First-principles data

PBEsol gives Ga2O5Zn2 (space group R3m, No. 160) (ε_biax = -1.5% in the (10-10) plane) a calculated band gap E_g of 1.18 eV.
r2SCAN predicts that AgInMg2S4 (space group I-42m, No. 121) has an effective mass of electrons of 0.24 m_e.
HISS gives C4HfSi2W (space group P3m1, No. 156) a density of states within about 0.2 eV of the Fermi energy of 0.245 states/eV per atom.
HSE06 gives NbPt3 (space group Pm-3m, No. 221) (ε_biax = -0.5% in the (001) plane) a lowest optical-branch frequency at the BZ center (negative for an imaginary mode) of 101.8 cm⁻¹.
HSE06 gives IrNb (space group Cmmm, No. 65) an enthalpy of formation of -0.62 eV atom⁻¹.
r2SCAN gives Ir3Na3SSe5 (space group Cm, No. 8) (remark: doubtful) an effective mass of electrons of 0.32 m_e.
PBEsol predicts that zinc metavanadate (space group Amm2, No. 38) has a total (electronic + ionic) dielectric constant of 15.2. Experimentally, ZnV2O6 (C2/m) has a static permittivity of 14.6 (polycrystal, microwave dielectric measurement).
HSE06 predicts that K3LuO8Ta2 (space group P-3m1, No. 164) has a calculated E_g (direct) of 5.948 eV.